First-principles data

Crystal & Space group & Method & Remark & Result & expt. \\
\hline
(20$\bar{3}$) monoclinic Mg$_{2}$MnNi$_{2}$Ga surface & C2, no. 5 & r2SCAN meta-GGA & - & specific surface energy 1.53 J/m² & - \\
orthorhombic dimanganese trioxide & Pbcn, no. 60 & r2SCAN+U & - & largest atom-resolved magnetic moment 3.30 μB; magnetization 0.00 T; magnetic energy difference ΔE = E$_{other}$ − E$_{FM}$ (lowest-energy other order) -11 meV per magnetic atom & Mn2O3 (Pbca): ordered moment 4.2 μB (for Mn, 2 K, neutron powder diffraction) \\
tetragonal ZrV$_{2}$O$_{6}$ & I4/mmm, no. 139 & r2SCAN+U & - & magnetic moment 0.00 Bohr magnetons per atom & - \\
SrSc2TiS6 & C2/c & r2SCAN meta-GGA & - & density ρ 2.87 g/cm^3; energy relative to competing phases 13 meV atom⁻¹; E$_{coh}$ per atom 5.28 eV/atom & - \\
Nb2VSe8S & P21/m & r2SCAN+rVV10 & - & E$_{f}$ -0.75 eV/atom & - \\
tetragonal Sr$_{4}$O$_{3}$ & P4/nmm, no. 129 & r2SCAN meta-GGA & - & cell volume per atom 21.6 A^3/atom & - \\
tetragonal AgAu$_{2}$AsS$_{4}$ & I$\bar{4}$2m, no. 121 & r2SCAN meta-GGA & - & E$_{f}$ 0.02 eV/atom & - \\
(10$\bar{1}$0) trigonal Sr$_{3}$Ca$_{3}$Al$_{4}$Te$_{2}$O$_{18}$ surface & P321, no. 150 & r2SCAN meta-GGA & - & specific surface energy 1.18 J/m² & - \\
monoclinic CoMn$_{2}$O$_{5}$ & P2$_{1}$, no. 4 & r2SCAN+U & - & calculated minimum vertical gap between the valence and conduction bands 1.47 eV & - \\
monoclinic Bi$_{6}$Po$_{2}$Te$_{4}$Se$_{3}$ & C2/m, no. 12 & rev-vdW-DF2 & - & E$_{f}$ -0.28 eV/atom & - \\
hexagonal KAlSiAs$_{2}$ & P6$_{3}$mc, no. 186 & r2SCAN+rVV10 & - & cell volume per atom 24.4 A^3/atom & - \\
tetragonal ordered AlSb$_{0.8}$P$_{0.2}$ & P$\bar{4}$m2, no. 115 & r2SCAN+rVV10 & - & E$_{f}$ -0.30 eV/atom & - \\
(10$\bar{1}$1) rhombohedral ScPd$_{4}$Ga$_{3}$ surface & R3, no. 146 & r2SCAN meta-GGA & - & specific surface energy 1.27 J/m² & - \\
monoclinic magnesium metasilicate & C2/m, no. 12 & DD-RSH-CAM & - & calculated bandgap 8.91 eV & MgSiO3 (enstatite, Pbca): band gap 8.8 eV (300 K, normal-incidence specular reflectance) \\
SrB4O7 & P21212 & G0W0 with the Bethe-Salpeter equation (from r2SCAN) & estimated for the indirect exciton, with the direct one at 10.07 eV & calculated optical gap E$_{opt}$ from G_0W_0 plus the Bethe-Salpeter equation 9.59 eV & SrB4O7 (orthorhombic Pmn21): optical gap 10.33 eV (optical absorption edge) \\
double perovskite Gd$_{2}$FeCrO$_{6}$ & - & r2SCAN+U & - & E$_{f}$ -2.98 eV/atom & - \\
Ga2O2(SeO3) & C2/m & r2SCAN+rVV10 & - & density ρ 5.11 g/cm^3; energy relative to competing phases 15 meV atom⁻¹; E$_{coh}$ per atom 4.49 eV/atom & - \\
MoFe & R-3m & r2SCAN meta-GGA & - & shear elastic modulus 80 GPa; E-modulus 211 GPa & - \\
monoclinic Ba$_{5}$SrNd$_{2}$Fe$_{4}$O$_{15}$ & Cc, no. 9 & r2SCAN+U+rVV10 & - & bulk modulus K 101 GPa & - \\
tetragonal Al$_{2}$VO$_{4}$ & I$\bar{4}$2d, no. 122 & HSE06 hybrid DFT & - & largest atom-resolved magnetic moment 2.10 μB; magnetization 0.00 T; magnetic energy difference ΔE = E$_{other}$ − E$_{FM}$ (lowest-energy other order) -328 meV per magnetic atom & - \\
triclinic Si$_{2}$Se$_{3}$ & P$\bar{1}$, no. 2 & r2SCAN+rVV10 & - & E$_{f}$ -0.44 eV/atom & - \\
triclinic ScAs$_{3}$Se$_{6}$ & P$\bar{1}$, no. 2 & r2SCAN+rVV10 & - & cell volume per atom 24.4 A^3/atom & - \\
cubic ScMg$_{3}$Pd$_{4}$BiTe$_{3}$ & P$\bar{4}$3m, no. 215 & r2SCAN+rVV10 & - & magnetic moment 0.00 Bohr magnetons per atom & - \\
Fe7Si & Pm-3 & r2SCAN meta-GGA & - & bulk modulus K 151 GPa & - \\
VO & P42/mmc & r2SCAN+U & not an altermagnet & transport spin polarization for the optimal current direction 0.00 %; largest altermagnetic band splitting 0.00 eV; average altermagnetic (AM) splitting of opposite-spin bands 0.000 eV & - \\
(001) tetragonal K$_{2}$MgMn$_{2}$P$_{2}$F$_{2}$ surface & I4/mmm, no. 139 & r2SCAN meta-GGA & may be polar & specific surface energy 0.70 J/m² & - \\
La2TbTiO6 & P21/m & r2SCAN+U & 4f moments left out & magnetic moment 0.00 Bohr magnetons per atom & - \\
monoclinic YAl$_{3}$N$_{4}$ & Cm, no. 8 & GW (G0W0@HSE06) & - & calculated bandgap 4.42 eV & - \\
cubic magnesium selenide & I$\bar{4}$3m, no. 217 & DD-RSH-CAM with spin-orbit coupling & - & calculated DD-RSH-CAM direct–fundamental gap difference E$_{g}$,dir − E$_{g}$ 0.24 eV & - \\
trigonal CsLi$_{3}$Ti$_{2}$F$_{12}$ & P312, no. 149 & r2SCAN meta-GGA & - & cell volume per atom 35.5 A^3/atom & - \\
tetragonal copper(II) niobate & I4$_{1}$/amd, no. 141 & r2SCAN meta-GGA & - & largest atom-resolved magnetic moment 0.63 μB; magnetization 0.00 T; magnetic energy difference ΔE = E$_{other}$ − E$_{FM}$ (lowest-energy other order) -18.9 meV per magnetic atom & - \\
orthorhombic BaY$_{2}$Te$_{4}$ & Pnma, no. 62 & r2SCAN meta-GGA & - & E$_{f}$ -1.85 eV/atom & - \\